{"formula": "hexagonal Ca2 Li1 P3 Zn2", "sg": "P6₃/mmc", "xc": "HSE06", "mean atomic volume [Å3/atom]": 19.2}
{"formula": "hexagonal Al1 C2 Ge1 Ti4", "sg": "P6̄m2", "xc": "r2SCAN", "mean atomic volume [Å3/atom]": 13.6}
{"formula": "monoclinic K2 O3 Th1", "sg": "C2/m", "xc": "r2SCAN", "mean atomic volume [Å3/atom]": 18.6}
{"formula": "tetragonal Ag1 Ba1 Cu1 Ge1 S4", "sg": "I4̄", "xc": "r2SCAN", "mean atomic volume [Å3/atom]": 22.5}
{"formula": "orthorhombic Ba1 Mg4 P1", "sg": "Cmmm", "xc": "r2SCAN", "mean atomic volume [Å3/atom]": 25.9}
{"formula": "cubic Co1 Ru1 Zr2", "sg": "Fm3̄m", "xc": "r2SCAN", "mean atomic volume [Å3/atom]": 17.0}
{"formula": "monoclinic As1 Na1 Pt1", "sg": "P2₁/c", "xc": "r2SCAN", "mean atomic volume [Å3/atom]": 20.8}
{"formula": "tetragonal Nb1 P1", "sg": "I4₁md", "xc": "r²SCAN+rVV10", "mean atomic volume [Å3/atom]": 15.9}
{"formula": "orthorhombic I3 Pb1 Tl1", "sg": "Cmcm", "measured": "volume 40.81 Å³/atom (diffraction)", "xc": "r²SCAN+rVV10", "mean atomic volume [Å3/atom]": 40.6}
{"formula": "hexagonal Ag3 Al2 La1", "sg": "P6/mmm", "measured": "volume 20.21 Å³/atom (diffraction)", "xc": "r2SCAN", "mean atomic volume [Å3/atom]": 20.2}
{"formula": "cubic B1 Pb1 Sc3", "sg": "Pm3̄m", "measured": "volume 19.75 Å³/atom (diffraction)", "xc": "r2SCAN", "mean atomic volume [Å3/atom]": 20.4}
{"formula": "orthorhombic La1 N1 O2 Zr1", "sg": "Pnma", "xc": "r²SCAN+rVV10", "mean atomic volume [Å3/atom]": 14.0}
{"formula": "trigonal Ba2 Cl1 K1 Se2", "sg": "P3m1", "xc": "vdW-DF-cx", "mean atomic volume [Å3/atom]": 35.0}
{"formula": "cubic B6 Bi1", "sg": "Pm3̄m", "xc": "r2SCAN", "mean atomic volume [Å3/atom]": 10.7}
{"formula": "tetragonal Li1 Mg1 O4 P1", "sg": "I4̄", "measured": "Li1 Mg1 O4 P1 (Pnma): volume 10.05 Å³/atom (diffraction)", "xc": "r2SCAN", "mean atomic volume [Å3/atom]": 11.7}
{"formula": "monoclinic Ga1 N2 P1", "sg": "P2₁", "xc": "HSE06", "mean atomic volume [Å3/atom]": 13.3}
{"formula": "triclinic K5 P3 S8", "sg": "P1", "xc": "HSE06+D3", "mean atomic volume [Å3/atom]": 25.3}
{"formula": "orthorhombic Al2 La1 Y2", "sg": "Cmmm", "xc": "r2SCAN", "mean atomic volume [Å3/atom]": 27.6}
{"formula": "monoclinic As2 H4 K1 Na1", "sg": "C2", "xc": "r²SCAN+rVV10", "mean atomic volume [Å3/atom]": 18.1}
{"formula": "hexagonal Dy1 In1 Mg1", "sg": "P6̄2m", "xc": "r2SCAN", "mean atomic volume [Å3/atom]": 25.2}
{"formula": "monoclinic C1 Th6", "sg": "C2/m", "xc": "r2SCAN", "mean atomic volume [Å3/atom]": 29.3}
{"formula": "cubic F1 H1 Sr1", "sg": "F4̄3m", "xc": "r²SCAN+rVV10", "mean atomic volume [Å3/atom]": 16.1}
{"formula": "LiI·H2O", "sg": "Pmma", "xc": "rev-vdW-DF2", "mean atomic volume [Å3/atom]": 15.3}
{"formula": "tetragonal P2 Ru2 Th1", "sg": "I4/mmm", "xc": "PBEsol", "mean atomic volume [Å3/atom]": 16.0}